DFT results

We ran PET-OMat-S (machine-learned potential) on NiCuAl5 (R3m) (remark: without LO-TO splitting) and found that its highest zone-center phonon frequency is 330 cm-1.
When TiMoHfN3 (P3m1) is calculated with PBEsol, the volume is 10.2 Å³/atom.
When cuprite-type silver(I) oxide (Pn-3m) is calculated with PBE, the longitudinal speed of sound in a polycrystal is 3.367 km/s, the transverse speed of sound in a polycrystal is 0.596 km/s and the elastic Debye temperature is 76.21 K. In experiments on it, the Debye temperature is 90 K.
We ran PBEsol on gallium niobate (P-4m2) (remark: doubtful) and found that its hole mass (harmonic mean over directions) is 1.061 m_e.
We ran SevenNet-l3i5 (machine-learned potential) on AlMn6Si (Pm-3) and found that its bulk modulus is 192 GPa.
When ZnHgBeTe3 (Cm) is calculated with MACE-MPA-0+D3(BJ) (machine-learned potential) (remark: without LO-TO splitting), the highest zone-center phonon frequency is 476 cm-1.
We ran LDA on ordered FeSe0.5Te0.5 (P4mm) (-1.2% biaxial strain in the (001) plane) and found that its net magnetic moment is 0.85 μB/atom.
We ran PBE+D3 on AlInAsN (Pmm2) and found that its density of states within about 0.2 eV of the Fermi level is 0.271 states/eV per atom and its mean Fermi velocity is 7.246 10⁵ m/s.
We ran TPSS on Cu5Ni (C2/m) (-2% biaxial strain in the (001) plane) and found that its density of states within about 0.2 eV of the Fermi level is 0.400 states/eV per atom.
When BiMnSr2O6 (Fm-3m) is calculated with PET-OMat-S (machine-learned potential), the volume is 13.8 Å³/atom.
When TlScSe2 (R-3m) (-3.6% uniaxial strain along [0001]) is calculated with PET-OMat-S (machine-learned potential) (remark: without LO-TO splitting), the highest zone-center phonon frequency is 249 cm-1.
We ran mBJ on ordered Mg0.5Cd0.25Zn0.25O (P4/mmm) (-1% biaxial strain in the (100) plane) and found that its computed band gap is 2.13 eV.
We ran PBEsol on CoRuSi4 (P4/mmm) (at 12 GPa) and found that its computed band gap is 0.00 eV.
We ran MACE-MPA-0 (machine-learned potential) on chalcopyrite copper indium diselenide and found that its volume is 25.4 Å³/atom. Experiment gives it a volume of 24.26 Å³/atom (diffraction).
We ran PBEsol on SnZrBa2O6 (P4/mmm) (-1.5% biaxial strain in the (100) plane) and found that its lattice constant c is 8.154 Å, its density is 6.827 g/cm³, its mean distance to the nearest neighbour is 2.220 Å, its shortest distance from O to its first shell of neighbours is 2.020 Å, its longest distance from O to its first shell of neighbours is 2.106 Å and its strain normal to the (100) plane is 0.891 %.
We ran PW91 on ordered In1.5Al0.5NSb (Pmm2) and found that its density of states within about 0.2 eV of the Fermi level is 0.345 states/eV per atom.
When Nb5TaAsP5 (Cm) (+0.75% biaxial strain in the (010) plane) is calculated with PET-MAD-S 1.6 (machine-learned potential), the volume is 16.3 Å³/atom.
We ran r²SCAN on NbBiBa2O6 (Amm2) (at 2.5 GPa) (remark: doubtful: the k-mesh, or the interpolation on it, may be too coarse) and found that its volume is 16.3 Å³/atom.
When MnCoCS (Pmn21) is calculated with optB86b-vdW, the density of states within about 0.2 eV of the Fermi level is 0.603 states/eV per atom.
We ran mBJ on ZnCaO2 (R3m) and found that its computed band gap is 3.61 eV.
We ran r²SCAN+rVV10 on ordered Hf0.5Ti0.5O2 (I-4m2) (-3% biaxial strain in the (100) plane) and found that its computed band gap is 2.58 eV. In the lab, Hf0.5Ti0.5O2 (orthorhombic, Pbcn) shows an optical gap of 3.42 eV (film, annealed, indirect allowed transition, XPS Hf:Ti 0.38:0.62, optical absorption).
We ran PBE on Al7Rh3MoW (P312) (remark: doubtful) and found that its density of states within about 0.4 eV of the Fermi level is 0.649 states/eV per atom.
When CdGePAs (R3m) (at 2 GPa) is calculated with LDA, the volume is 23.0 Å³/atom.
When MnP-type iron arsenide (Pnma) (at 5 GPa) is calculated with PBE (remark: doubtful), the density of states within about 0.2 eV of the Fermi level is 0.283 states/eV per atom.